Calculated properties

## Te1 Ti1 (space group P-6m2)
DFT-r2SCAN results
volume: 21.2 Å3/atom
measured: Te1 Ti1 (P63/mmc): volume 20.34 Å³/atom (diffraction)

## As4 Ba1 Cd2 Cs4 Sr1 (space group I-42m)
rMS-RPBEl results
formation energy from the elements: -0.59 eV/atom

## In2 S3 Si1 (space group P-1)
r²SCAN+rVV10 results
electron band mass: 0.43 m_e

## Ca3 Mg1 O1 S3 (space group Amm2)
MACE-MPA-0 (machine-learned potential) results
formation energy from the elements: -2.14 eV/atom

## Al1 Ga1 In1 Sb3 (space group P3m1)
OFR2 results
theoretical E<sub>gap</sub> (HOMO-LUMO): 0.000 eV

## Ge1 Hf2 (space group I4/mcm), Sb on the Hf site, 1 in 16
vdW-DF3-opt2 results
remark: doubtful: it includes the strain energy of another functional's geometry
substitution energy: 1.87 eV

## teepleite (Na<sub>2</sub>H<sub>4</sub>BO<sub>4</sub>Cl), Se on the Cl site, 1 in 4
DFT-HSE06 results
theoretical largest energy gap near the Fermi level: 4.395 eV
theoretical E<sub>gap</sub> (HOMO-LUMO): 0.925 eV
total spin moment m<sub>s</sub> of the cell: 1 μB
maximum local spin moment: 0.518 μB

## S1 Te1 W1 (space group R3m), nanosheet, 1 layer
MGGAC results
remark: doubtful
IP: 6.13 eV

## Cd1 Sb2 (space group I4<sub>1</sub>22), Pb on the Sb site, 1 in 16
DFT-r2SCAN results
substitution energy: 0.93 eV

## Ge1 Hf1 Ni1 (space group F-43m), neutral Ni self-interstitial, 24-atom cell, from the pure elements
DFT-r2SCAN results
ΔE<sub>f</sub>: 1.10 eV

## Mo1 Ni2 Ru2 (space group I4mm)
DFT-HSE06 results
remark: doubtful: it includes the strain energy of another functional's geometry
formation energy from the elements: 0.28 eV/atom

## S4 Ta1 Tl3 (space group I-43m), Mo on the Ta site, 1 in 4
DFT (LDA) results
total spin moment m<sub>s</sub> of the cell: 1 μB
maximum local spin moment: 0.555 μB

## Ga1 La5 Se4 (space group I4/m), (100)-oriented surface, 4.8 Å film
DFT-HSE06 results
remark: doubtful: it includes the strain energy of another functional's geometry
surface energy σ: 0.86 J/m^2

## Co2 Ir3 W1, (110) thin film, about 8 Å thick (on the ordered crystal's own axes), with Ni for the outermost Co
DFT-r2SCAN results
remark: doubtful
vacuum work function: 4.86 eV

## laurionite-type BaHOCl, (010)-oriented surface, 7.1 Å film
DFT-PBEsol results
IP: 5.50 eV

## N1 Zr3 (space group R-3c), (11-20)-oriented surface, 14.0 Å film
DFT-HSE06 results
density of electronic states g(E) within roughly 0.2 eV on either side of the Fermi level: 0.568 states/eV per atom

## half-Heusler ErNiSb
mBEEF results
density of electronic states g(E) within roughly 0.2 eV on either side of the Fermi level: 2.228 states/eV per atom
average v<sub>F</sub>: 0.277 10⁵ m/s
electron spin polarization in an energy window around E<sub>F</sub>: -97.37 %
maximum local spin moment: 2.640 μB

## Al2 Ru1 (space group Fddd), Fe on the Ru site, 1 in 16
DFT-r2SCAN results
substitution energy: 1.90 eV

## α-Gd<sub>2</sub>S<sub>3</sub>, (001)-oriented surface, 22.6 Å film
DFT-r2SCAN results
electron affinity: 3.51 eV

## In1 La1 Sc1 Zn1 (space group P4<sub>2</sub>/mmc)
DFT-HSE06 results
theoretical band-gap energy: 0.00 eV

## MoIr2, (001) film, about 11 Å thick ({0001} on the underlying hexagonal axes), with Rh for the outermost Ir
DFT-PBEsol results
mean nearest-neighbor separation: 2.637 Å
geometric thickness (center to center of the outermost atoms): 8.663 Å
distance from a substituted site to the nearest host atom in the film: 2.641 Å

## C7 Hf5 Ti2 (space group C2/m), P on the C site (site 2 of 4), 1 in 21
DFT-r2SCAN results
density of electronic states g(E) within roughly 0.4 eV on either side of the Fermi level: 0.128 states/eV per atom

## As1 Hf1 P1 Ti1 (space group P6<sub>3</sub>mc), Te on the P site, 1 in 8
DFT-r2SCAN results
substitution energy: 2.34 eV

## ordered K<sub>2.5</sub>Li<sub>0.5</sub>Sb (space group R-3m), (11-20)-oriented surface, 11.9 Å film
r²SCAN+D3(BJ)-ATM+SOC results
remark: doubtful: it includes the strain energy of another functional's geometry
surface energy σ: 0.35 J/m^2

## hexagonal Rb<sub>2</sub>GeF<sub>6</sub> (space group P6<sub>3</sub>mc), neutral Ge vacancy, 36-atom cell, from the pure elements
SevenNet-l3i5+D3(BJ) (machine-learned potential) results
remark: doubtful: the cell, or its vacuum, may be too small for this result
ΔE<sub>f</sub>: 14.41 eV

## Zn2CdHg4STe6 (space group Cm)
PET-MAD-S 1.6 (machine-learned potential) results
VRH shear modulus G: 16.10 GPa
E<sub>Hill</sub>: 42.89 GPa
maximum zone-centre vibrational frequency of the computational cell: 242.9 cm^-1
energy of mixing ΔE<sub>mix</sub> (reference states: Cd<sub>3</sub>Hg<sub>4</sub>STe<sub>6</sub> and Zn<sub>3</sub>Hg<sub>4</sub>STe<sub>6</sub>, both in space group Cm): 6.243 meV per atom
ν<sub>VRH</sub>: 0.332
longitudinal wave velocity of the polycrystalline aggregate: 3.049 km/s

## In5 Ta1 Ti6 (space group Cmmm), Sn on the In site (site 1 of 3), 20% Sn
DFT-HSE06 results
density of electronic states g(E) within roughly 0.4 eV on either side of the Fermi level: 0.611 states/eV per atom

## As1 Sc4 Se4 (space group I4/m), (110)-oriented surface, 18.0 Å film
DFT-PBEsol results
vacuum work function: 3.88 eV

## Al1 Ba2 P1 Pt6 (space group R-3m), neutral Al antisite on the Pt site, 30-atom cell
DFT-PBEsol results
density of electronic states g(E) within roughly 0.4 eV on either side of the Fermi level: 0.395 states/eV per atom

## As2 Ga1 In4 Sb3 (space group Imm2), (100)-oriented surface, 8.9 Å film
HISS results
theoretical minimum direct energy gap: 1.392 eV

## pyrite-type GeN<sub>2</sub>, F on the N site, 3.12% F
DFT-HSE06 results
theoretical largest energy gap near the Fermi level: 3.502 eV
theoretical E<sub>gap</sub> (HOMO-LUMO): 3.502 eV

## Co1 Ir1 Zn1 Zr1 (space group F-43m)
r²SCAN+rVV10 results
remark: doubtful: a missing or small moment may come from starting with too little spin, or none
density of electronic states g(E) within roughly 0.4 eV on either side of the Fermi level: 0.338 states/eV per atom